We ran DFT-PBEsol on InGa2P3 in Imm2 (under -1% of biaxial strain in the (001) plane (on the ordered crystal's own axes)) and found that its lattice parameter a is 3.897 angstrom, its b-axis lattice constant is 11.71 angstrom and its c-axis lattice parameter is 5.648 angstrom. We ran DFT-PBE on MoWSi$_4$ in Cmme and found that its lattice parameter a is 4.563 angstrom, its b-axis lattice constant is 7.877 angstrom, its c-axis lattice parameter is 9.124 angstrom, its theoretical density is 7.942 g/cm3, its ⟨d$_{NN}$⟩ is 2.609 angstrom and its minimum atomic pair distance r$_{min}$ is 2.600 angstrom. We ran DFT-PBE on Te at the Sb position in In$_3$As$_2$Sb in I$\bar{4}$m2 (1 out of 5) and found that its lattice parameter a is 4.486 angstrom, its c-axis lattice parameter is 19.18 angstrom, its ⟨d⟩ from the doped site to its 4 NNs is 2.943 angstrom and its change in average atomic volume is 0.843 %. When orthorhombic SiSe$_2$ (at a (100) biaxial strain of +1%) is calculated with rev-vdW-DF2, the lattice parameter a is 5.941 angstrom, the b-axis lattice constant is 9.511 angstrom and the c-axis lattice parameter is 5.953 angstrom. As measured, SiSe2 (Ibam) has a = 5.76, b = 6.03, c = 9.76 Å (diffraction, on the paper's own axes). We ran DFT-PBEsol on As substituting for Se (site 2 of 4) in RbKSe3 in P1 (1 in 18) and found that its lattice parameter a is 6.582 angstrom, its b-axis lattice constant is 6.532 angstrom, its c-axis lattice parameter is 7.617 angstrom, its average distance from the impurity site to its closest neighbour is 2.408 angstrom and its change in average atomic volume is 1.296 %. When Sb at the Ta position in WTaS$_4$ in P$\bar{6}$m2 (1 out of 4) is calculated with PBE+D3(BJ), the lattice parameter a is 3.267 angstrom, the c-axis lattice parameter is 12.05 angstrom, the ⟨d⟩ from the doped site to its 6 NNs is 2.597 angstrom and the change in average atomic volume is 2.666 %. When Pd at the Pt position in NiPtFeTa in P4mm (25% Pd-doped) is calculated with DFT-PBE, the lattice parameter a is 2.775 angstrom, the c-axis lattice parameter is 7.338 angstrom, the ⟨d⟩ from the doped site to its 12 NNs is 2.778 angstrom and the change in average atomic volume is -0.108 %. When Al substituting for Ge in GeSiO4 in C2221 (1 in 4) is calculated with DFT-PBEsol, the lattice parameter a is 7.192 angstrom, the b-axis lattice constant is 7.202 angstrom, the c-axis lattice parameter is 7.014 angstrom, the ⟨d⟩ from the doped site to its 4 NNs is 1.744 angstrom and the change in average atomic volume is 3.549 %. When Sn at the Al position in AlVLi$_2$O$_4$ in P2/m (1 out of 4) is calculated with DFT-PBE, the lattice parameter a is 5.191 angstrom, the b-axis lattice constant is 2.899 angstrom, the c-axis lattice parameter is 5.186 angstrom, the ⟨d⟩ from the doped site to its 6 NNs is 2.091 angstrom and the change in average atomic volume is 4.826 %. When S at the P position (site 2 of 3) in Ga$_5$InP$_3$As$_3$ in Cm (11.1% S-doped) is calculated with DFT-PBEsol, the lattice parameter a is 13.21 angstrom, the b-axis lattice constant is 3.988 angstrom, the c-axis lattice parameter is 11.26 angstrom, the ⟨d⟩ from the doped site to its 4 NNs is 2.482 angstrom and the change in average atomic volume is 0.680 %. When Fe$_2$O$_3$ in R$\bar{3}$c is calculated with DFT-PBEsol, the lattice parameter a is 4.700 angstrom, the c-axis lattice parameter is 13.21 angstrom, the theoretical density is 6.295 g/cm3, the ⟨d$_{NN}$⟩ is 1.869 angstrom and the minimum atomic pair distance r$_{min}$ is 1.869 angstrom. When Fe2O3 (hexagonal, R-3c) is measured, the density is 5.24 g/cm³. When a nanosheet of Mo$_2$Se$_3$Te is calculated with DFT-r2SCAN, the lattice parameter a is 3.378 angstrom, the b-axis lattice constant is 5.841 angstrom, the ⟨d$_{NN}$⟩ is 2.563 angstrom, the thickness excluding van der Waals radii is 3.523 angstrom and the mean separation ⟨d⟩ between molybdenum and its 6 closest neighbors is 2.582 angstrom. We ran DFT-PBE on IrPt2PdSi4 in Pm and found that its lattice parameter a is 5.560 angstrom, its b-axis lattice constant is 3.579 angstrom and its c-axis lattice parameter is 6.044 angstrom. When Al$_4$NiRu in R$\bar{3}$m is calculated with DFT-PBEsol, the lattice parameter a is 4.030 angstrom, the c-axis lattice parameter is 20.08 angstrom, the theoretical density is 4.720 g/cm3, the ⟨d$_{NN}$⟩ is 2.462 angstrom and the minimum atomic pair distance r$_{min}$ is 2.453 angstrom. When SnGeO$_4$ in I4$_1$md is calculated with DFT-PBEsol, the lattice parameter a is 6.528 angstrom, the c-axis lattice parameter is 6.106 angstrom, the theoretical density is 6.519 g/cm3, the ⟨d$_{NN}$⟩ is 1.914 angstrom and the mean separation ⟨d⟩ between germanium and its 6 closest neighbors is 1.930 angstrom. We ran DFT-PBEsol on In at the Al position in AlNb$_2$C MAX phase in P6$_3$/mmc (1 out of 8) and found that its lattice parameter a is 3.097 angstrom, its c-axis lattice parameter is 13.91 angstrom, its ⟨d⟩ from the doped site to its 12 NNs is 3.002 angstrom and its change in average atomic volume is 1.025 %.